Calculated properties

We ran r2SCAN+rVV10 on HgBeO2 (P21) and found that its mean atomic volume is 11.8 Å^3/atom.
When MgHfZn2 (R-3m) is calculated with r2SCAN meta-GGA, the mean atomic volume is 17.9 Å^3/atom.
When hafnium oxynitrate (HfO(NO3)2) (Pbcn) is calculated with r2SCAN+rVV10, the mean atomic volume is 11.8 Å^3/atom.
We ran r2SCAN meta-GGA on TiMoPt2 (P21/m) and found that its mean atomic volume is 15.4 Å^3/atom.
When Sr4Ni3C5 (C2/m) (without spin polarization) is calculated with r2SCAN meta-GGA, the mean atomic volume is 18.8 Å^3/atom.
We ran r2SCAN meta-GGA on dicobalt boride (Co2B) (Immm) (without spin polarization) and found that its mean atomic volume is 9.1 Å^3/atom. As measured, Co2B (I4/mcm) has a volume of 8.85 Å³/atom (diffraction).
When BiSbSe4 (C2/m) is calculated with r2SCAN+rVV10, the mean atomic volume is 27.6 Å^3/atom.
We ran r2SCAN+rVV10 on NiHfSe4 (P-3m1) and found that its mean atomic volume is 21.9 Å^3/atom.